We ran HSE06 on Ba2LuTaO6 (Fm-3m) and found that its computed max. energy gap near E_F is 5.068 eV and its computed HOMO-LUMO gap is 5.068 eV.
When Bi substituting for Hg (Bi(Hg)) in ordered Hg0.25Zn0.75Se (Pmn2_1, orthorhombic) (1 out of 4) is calculated with HSE06, the computed max. energy gap near E_F is 1.758 eV and the computed HOMO-LUMO gap is 0.000 eV.
We ran HSE06 on VZn2O4 (Imma, orthorhombic) and found that its computed max. energy gap near E_F is 2.710 eV, its computed HOMO-LUMO gap is 2.710 eV and its maximum site-projected spin moment is 0.860 μB.
When a neutral O interstitial in CaGa2As2O7 (R32) (36-atom cell) is calculated with DD-r2SCANH, the computed max. energy gap near E_F is 6.662 eV and the computed HOMO-LUMO gap is 6.662 eV.
When Fe2CuInSe4 (I-42m, tetragonal) is calculated with PBE0, the computed max. energy gap near E_F is 2.497 eV, the computed HOMO-LUMO gap is 2.497 eV and the maximum site-projected spin moment is 3.564 μB.
When the neutral O vacancy (V(O)) (4-fold site) in BaH4O3 (Pmc2_1, orthorhombic) (cell size N_atoms = 32) is calculated with HSE06, the computed max. energy gap near E_F is 6.243 eV and the computed HOMO-LUMO gap is 6.243 eV.
We ran SCAN on Sr substituting for Ca in a sheet of CaHI (25% Sr) and found that its computed max. energy gap near E_F is 4.287 eV and its computed HOMO-LUMO gap is 4.287 eV.
When Al5Sb3Te3 (Pmm2, orthorhombic) is calculated with HSE06, the computed max. energy gap near E_F is 1.469 eV and the computed HOMO-LUMO gap is 1.469 eV.
When the neutral Mg vacancy (V(Mg)) in ordered Mg0.5Hg0.5Se (P2_1/m, monoclinic) (cell size N_atoms = 32) is calculated with HSE06, the computed max. energy gap near E_F is 1.073 eV and the computed HOMO-LUMO gap is 0.000 eV.
We ran HSE06 on Ga substituting for Ni in Na2NiFeF7 (Imma) (1 in 4) (remark: not the ground state) and found that its computed max. energy gap near E_F is 3.027 eV, its computed HOMO-LUMO gap is 0.000 eV, its net spin magnetization integrated over the cell is 25 μB and its maximum site-projected spin moment is 4.130 μB.
When Al substituting for In in MgZrIrIn (F-43m) (1 in 8) is calculated with HSE06, the computed max. energy gap near E_F is 1.081 eV and the computed HOMO-LUMO gap is 1.081 eV.
We ran r²SCAN on InPO4 (I4_1/amd, tetragonal) and found that its computed max. energy gap near E_F is 3.974 eV and its computed HOMO-LUMO gap is 3.974 eV. As measured, InPO4 (orthorhombic, Cmcm) has a band gap of 4.5 eV.
When KTlCl2 (P4/mmm) is calculated with PBEsol+D3, the computed max. energy gap near E_F is 1.845 eV and the computed HOMO-LUMO gap is 1.845 eV.
When a neutral native Te interstitial (Te(i)) in CrCuBaTe3 (P2_1/m, monoclinic) (cell size N_atoms = 24) is calculated with HSE06, the computed max. energy gap near E_F is 0.573 eV, the computed HOMO-LUMO gap is 0.573 eV, the net spin magnetization integrated over the cell is 12 μB and the maximum site-projected spin moment is 3.485 μB.
We ran PBEsol on In substituting for Si (In(Si)) in Mg2SiO4 (Fddd, orthorhombic) (1 out of 4) and found that its computed max. energy gap near E_F is 3.296 eV and its computed HOMO-LUMO gap is 0.000 eV. In the lab, undoped Mg2SiO4 (Pnma) shows an optical gap of 8.4 eV (optical absorption and reflectivity).
We ran OFR2 on AlN (Fm-3m, cubic) and found that its computed max. energy gap near E_F is 4.839 eV and its computed HOMO-LUMO gap is 4.839 eV. In experiments on AlN (wurtzite, P63mc), the band gap is 6.3 eV (298 K).
We ran HSE06 on Ga4In2P3As3 (P1, triclinic) and found that its computed max. energy gap near E_F is 1.002 eV and its computed HOMO-LUMO gap is 1.002 eV.
When CoVO4 (C2/m) is calculated with MS-B86bl, the computed max. energy gap near E_F is 1.407 eV and the computed HOMO-LUMO gap is 1.407 eV.
When a neutral H interstitial in RbNaPtF6 (P312) (27-atom cell) is calculated with MS-B86bl, the computed max. energy gap near E_F is 1.520 eV and the computed HOMO-LUMO gap is 1.520 eV.
We ran r2SCAN+D3(BJ) on a neutral S vacancy (site 2 of 2) in In7GaSe6S2 (P3m1) (48-atom cell) and found that its computed max. energy gap near E_F is 0.750 eV and its computed HOMO-LUMO gap is 0.750 eV.
When a neutral Ta-on-Si antisite defect (Ta(Si)) (site 2 of 2) in LaSi2TaO8 (I-4, tetragonal) (cell size N_atoms = 24) is calculated with HSE06, the computed max. energy gap near E_F is 3.815 eV, the computed HOMO-LUMO gap is 0.104 eV, the net spin magnetization integrated over the cell is 1 μB and the maximum site-projected spin moment is 0.241 μB.
When Ru substituting for Ge (Ru(Ge)) (site 5 of 6) in GeS2 (Pc, monoclinic) (1 out of 12) is calculated with HSE06, the computed max. energy gap near E_F is 1.883 eV and the computed HOMO-LUMO gap is 1.883 eV. Experiment gives undoped GeS2 (amorphous) an optical gap of 3.15 eV.
When B substituting for N (B(N)) in pyrite-type SiN2 (1 out of 16) is calculated with RS-DDH, the computed max. energy gap near E_F is 3.015 eV, the computed HOMO-LUMO gap is 1.506 eV, the net spin magnetization integrated over the cell is 2 μB and the maximum site-projected spin moment is 0.536 μB.
We ran DD-r2SCANH on In2Ga3AlAs6 (Pmm2) and found that its computed max. energy gap near E_F is 1.097 eV and its computed HOMO-LUMO gap is 1.097 eV.
When the neutral P vacancy (V(P)) in NaRb2P (P6_3/mmc, hexagonal) (cell size N_atoms = 32) is calculated with r2SCAN+D4, the computed max. energy gap near E_F is 0.203 eV and the computed HOMO-LUMO gap is 0.000 eV.
We ran r²SCAN on a neutral Se-on-Te antisite defect (Se(Te)) (next to 3 Pb and 3 Sn) in SnPb2SeTe2 (P3m1, trigonal) (cell size N_atoms = 24) and found that its computed max. energy gap near E_F is 0.486 eV and its computed HOMO-LUMO gap is 0.486 eV.
We ran HSE06 on Sr substituting for Ba (Sr(Ba)) (site 2 of 2) in Ba2SiTe4 (P2_1/m, monoclinic) (1 out of 8) and found that its computed max. energy gap near E_F is 1.812 eV and its computed HOMO-LUMO gap is 1.812 eV.
We ran HSE06+D3(BJ) on Lu substituting for Hf (next to 4 S and 2 Se) in Hf3TiS7Se (Cm) (1 in 9) and found that its computed max. energy gap near E_F is 0.966 eV and its computed HOMO-LUMO gap is 0.000 eV.
When a neutral O interstitial defect (O(i)) in InSc6N7 (R-3, rhombohedral) (cell size N_atoms = 28) is calculated with WC, the computed max. energy gap near E_F is 1.051 eV and the computed HOMO-LUMO gap is 1.051 eV.
When LiTlSSe (I212121) is calculated with HSE06, the computed max. energy gap near E_F is 1.907 eV and the computed HOMO-LUMO gap is 1.907 eV.
We ran HSEsol on Sn substituting for Si (Sn(Si)) (site 1 of 2) in SiO2 (P2_12_12_1, orthorhombic) (dopant: Sn, 6.25%) (remark: doubtful: the cell isn't fully relaxed) and found that its computed max. energy gap near E_F is 6.310 eV and its computed HOMO-LUMO gap is 6.310 eV. Experiment gives undoped SiO2 (phase not stated) a band gap of 9.0 eV (300 K).
We ran r²SCAN on Co substituting for Ni (Co(Ni)) in NiMg2O4 (Imma, orthorhombic) (1 out of 8) and found that its computed max. energy gap near E_F is 0.470 eV and its computed HOMO-LUMO gap is 0.470 eV.